tetragonal SSbU (I4/mmm); MACE-MPA-0 (machine-learned potential); softest optical mode frequency at q = 0 (negative if unstable) 56.12 cm-1
rhombohedral BiBr6InLi2 (R-3); DFT-PBEsol; mh* (harmonic average over directions) 0.497 mₑ; G_Hill 7.74 GPa; E_Hill 19.77 GPa; polycrystalline Poisson's ratio ν (Hill average) 0.277; polycrystalline longitudinal sound velocity 2.426 km/s
monoclinic S2Se3Te3W4 (Pm); rVV10; calculated smallest valence-to-conduction band gap at the same k-point 1.022 eV
monoclinic Si4VW2Zr (C2/m); DFT-PBEsol; mean bond length between the V site and its 4 nearest neighbours 2.439 Å
Ba2TiSnO6 (P4/mmm), P4/mmm order with 33% unlike pairs; r2SCAN0; calculated energy band gap 4.43 eV
tetragonal yttrium niobate, 4 GPa; DFT-r2SCAN; mean atomic volume 12.0 Å3/atom; vs measured: YNbO4 (C2/c) at ambient pressure: volume = 12.22 Å³/atom (diffraction)
cubic Cl6GaY (Fm-3m); DFT-HSE06; polycrystalline Poisson's ratio ν (Hill average) 0.297; polycrystalline longitudinal sound velocity 5.372 km/s; transverse acoustic velocity vT in polycrystalline form 2.888 km/s; θD from elastic constants 305.6 K
Ti2PSb (P63/mmc); HSE12s; calculated energy band gap 0.00 eV
V5CrFe4 (P4/mmm); DFT-r2SCAN (remark: doubtful; without LO-TO splitting); maximum zone-center phonon frequency (no LO-TO splitting) 300 cm-1
rhombohedral CrF6Pb (R-3m); HSEsol; magnetic moment per atom 0.25 μB/atom
hexagonal Ni5Si (P-62m), +2.25% [11-20] uniaxial strain, lateral dimensions fixed; DFT-r2SCAN; avg. NN distance rNN 2.442 Å; shortest Si–neighbor distance in the first coordination shell 2.444 Å; maximum distance from Si to its first-shell neighbors 2.497 Å
tetragonal Ta2Si (ditantalum silicide) (I4/mcm), +0.8% [100] uniaxial strain; DFT-PBEsol; mean atomic volume 15.9 Å3/atom
monoclinic SeTe (C2/m); HSE06+D3(BJ); DOS within ~0.2 eV of EF 0.218 states/eV per atom; average Fermi velocity 9.418 10⁵ m/s
tetragonal TaV8 (I4/mmm), +1.5% (001) biaxial strain; DFT-r2SCAN; (001) out-of-plane strain -1.509 %
rhombohedral Lu2NaNbO6 (R3), ordered, space group R3, 25% unlike pairs; DFT-r2SCAN; calculated energy band gap 3.88 eV
tetragonal Hg2PoTe (P4/mmm), +2% [110] uniaxial strain; DFT-r2SCAN; softest optical mode frequency at q = 0 (negative if unstable) 15.85 cm-1
rhombohedral Cd4S6SeZn3 (R3m); DFT-HSE06; calculated smallest valence-to-conduction band gap at the same k-point 1.752 eV
trigonal BrHILa (P-3m1); HSE06+D3(BJ); formation energy from the elements -1.86 eV/atom
rhombohedral CsOsF6 (cesium hexafluoroosmate(V)) (R-3m), +1% [1-100] uniaxial strain; TPSS; magnetic moment per atom 0.38 μB/atom
orthorhombic AgAl4PtSc2 (Amm2); mBEEF; DOS within ~0.2 eV of EF 0.288 states/eV per atom
trigonal AlCr2InO8 (P-3m1), in the ScInCr2O8 lattice; DFT-PBEsol; compression modulus 28 GPa
monoclinic MoSeTe5V2 (Cm); vdW-DF-cx; calculated energy band gap 0.00 eV
tetragonal Cd3Fe4Ge (P4/mmm), in the Fe4Al3Ge lattice; DFT-PBEsol; compression modulus 345 GPa
monoclinic BCSc6 (P2/m), +0.8% (001) biaxial strain; DFT-r2SCAN; maximum distance from B to its first-shell neighbors 2.410 Å; (001) out-of-plane strain -0.327 %